formula & symmetry & case & experimental value & functional & remark & result \\
\hline
ErMg$_3$Ni$_8$ & R3m & - & - & r2SCAN meta-GGA & - & density 7.40 g/cm³; energy above competing phases 13 meV/atom; states at Fermi level 1.02 per eV per atom \\
Ta$_5$B$_6$ & Cmmm & - & - & r2SCAN meta-GGA & - & density 13.76 g/cm³; energy above competing phases -1 meV/atom; cohesive energy 7.84 eV/atom; states at Fermi level 0.23 per eV per atom \\
AgNi$_3$O$_2$F$_6$ & P$\bar{3}$m1 & - & - & r2SCAN+U & - & volume 12.5 Å³/atom \\
Mn$_3$CoP$_4$ & Pm & - & - & r2SCAN+DMFT at 600 K with a fixed double counting, paramagnetic & - & paramagnet's gap by DMFT 0.0 eV; largest instantaneous local moment along one axis by DMFT 2.15 μB; lasting local moment by DMFT 1.17 μB \\
Ba$_3$Ti$_3$O$_8$ & P$\bar{1}$ & - & - & r2SCAN+U & - & bulk modulus 135 GPa \\
CoRu$_3$ & P6$_3$/mmc & - & - & r2SCAN meta-GGA & - & density 11.77 g/cm³; energy above competing phases 128 meV/atom; cohesive energy 5.78 eV/atom; states at Fermi level 0.99 per eV per atom \\
C15 TaV2 & Fd-3m & - & volume = 15.29 Å³/atom (diffraction) & r2SCAN meta-GGA & - & volume 14.9 Å³/atom \\
α-copper(II) orthovanadate & - & - & volume = 11.98 Å³/atom (diffraction) & r2SCAN+U & - & volume 12.0 Å³/atom \\
LiV$_2$N$_3$ & C2/m & - & - & r2SCAN meta-GGA & the magnetic order is undecided & magnetic moment 0.07 μB/atom \\
C15 HfCo$_2$ & - & (311) facet & - & r2SCAN meta-GGA & - & surface energy 2.53 J/m2 \\
sarcopside-type nickel phosphate & - & - & volume = 10.65 Å³/atom (diffraction) & r2SCAN+U+rVV10 & - & volume 10.5 Å³/atom \\
Li$_2$SrCl$_4$ & I$\bar{4}$ & - & - & r2SCAN meta-GGA & - & bulk modulus 29 GPa \\
Nb5Te4 & I4/m & - & - & r2SCAN meta-GGA & - & bulk modulus 81 GPa \\
Fe$_3$Sn$_7$ & Im$\bar{3}$m & (111) facet & - & r2SCAN meta-GGA & - & surface energy 0.63 J/m2 \\
PdSbO$_4$ & I4$_1$md & (110) facet & - & r2SCAN+rVV10 & - & surface energy 1.36 J/m2 \\
In2SnTe & I-42d & - & - & QSGW & - & least direct gap by QSGW 0.31 eV \\